Compound & Space group & System & Functional & Remark & Result & experimental value \\
\hline
LaAuS$_{2}$ & #51 & - & HSE06 hybrid DFT & - & calculated widest gap near the Fermi level 0.684 eV; calculated gap between filled and empty levels 0.684 eV & - \\
alpha-molybdenum(VI) oxide & - & Fe at the Mo position, doped with 25% iron & HSE06 hybrid DFT & doubtful & calculated widest gap near the Fermi level 0.800 eV & undoped MoO3 (orthorhombic alpha-MoO3, Pnma): band gap = 3.2 eV \\
potassium cadmium trichloride (KCdCl$_{3}$) & #74 & - & HSEsol & - & calculated widest gap near the Fermi level 3.538 eV; calculated gap between filled and empty levels 3.538 eV & - \\
Cs$_{2}$PdTeO$_{6}$ & #164 & neutral Cs vacancy, 30 atoms/cell & r2SCAN meta-GGA & - & calculated widest gap near the Fermi level 2.322 eV; calculated gap between filled and empty levels 0.000 eV & - \\
ordered Ga$_{0.875}$Al$_{0.125}$P & #8 & B at the Ga position (site 2 of 7), doped with 7.14% boron & DFT (PBEsol) & - & calculated widest gap near the Fermi level 0.604 eV; calculated gap between filled and empty levels 0.604 eV & - \\
scheelite-type barium tungstate & #88 & Sc at the Ba position, sublattice concentration 1/8 & MN15 & - & calculated widest gap near the Fermi level 4.101 eV; calculated gap between filled and empty levels 2.921 eV; net spin moment of the cell 1 μB; largest spin moment on one atom 0.669 μB & - \\
NbTeBr$_{3}$ & #13 & neutral Nb-on-Te antisite, 40 atoms/cell & HISS & doubtful & calculated widest gap near the Fermi level 1.566 eV; calculated gap between filled and empty levels 1.566 eV & - \\
SrBiNO$_{5}$ & #1 & As at the Bi position, sublattice concentration 1/4 & r2SCAN meta-GGA & - & calculated widest gap near the Fermi level 2.055 eV; calculated gap between filled and empty levels 2.055 eV & - \\
Y$_{3}$Sc$_{2}$InN$_{6}$ & #12 & La at the Y position (site 1 of 2), sublattice concentration 1/9 & HSE06 hybrid DFT & doubtful: the cells may differ in a second way, such as a distortion that only some of them made, so their differences needn't come from the stated change & calculated widest gap near the Fermi level 1.679 eV; calculated gap between filled and empty levels 1.679 eV & - \\
ordered In$_{2}$S$_{1.5}$Se$_{1.5}$ & #8 & - & DFT (PBEsol) & - & calculated widest gap near the Fermi level 0.662 eV; calculated gap between filled and empty levels 0.662 eV & - \\
BaCdOSe & #186 & - & HSE06 hybrid DFT & - & calculated widest gap near the Fermi level 2.595 eV; calculated gap between filled and empty levels 2.595 eV & - \\
Rb$_{2}$LiAlH$_{6}$ & #164 & - & DD-r²SCANH & - & calculated widest gap near the Fermi level 5.189 eV; calculated gap between filled and empty levels 5.189 eV & - \\
Ga2AsSb & P1 & - & HSE06 hybrid DFT & - & calculated widest gap near the Fermi level 0.800 eV; calculated gap between filled and empty levels 0.800 eV & GaAs0.5Sb0.5 (alloy, F-43m): band gap = 0.81 eV \\
chalcopyrite copper gallium sulfide & - & Ca at the Cu position, sublattice concentration 1/10 & r2SCAN meta-GGA & - & calculated widest gap near the Fermi level 1.109 eV; calculated gap between filled and empty levels 0.000 eV & undoped CuGaS2 (chalcopyrite, I-42d): band gap = 2.4 eV \\
Pb$_{2}$SnSe$_{3}$ & #10 & S at the Se position (site 3 of 4), sublattice concentration 1/12 & HSE06 hybrid DFT & doubtful: the cells may differ in a second way, such as a distortion that only some of them made, so their differences needn't come from the stated change & calculated widest gap near the Fermi level 0.329 eV; calculated gap between filled and empty levels 0.329 eV & Pb2SnSe3 (alloy, Fm-3m): band gap = 0.1 eV (film, doped, 2 K, infrared Landau-level magneto-spectroscopy) \\
CsAuI4O12 & C2 & - & r2SCAN meta-GGA & - & calculated widest gap near the Fermi level 2.587 eV; calculated gap between filled and empty levels 2.587 eV & band gap = 2.6 eV \\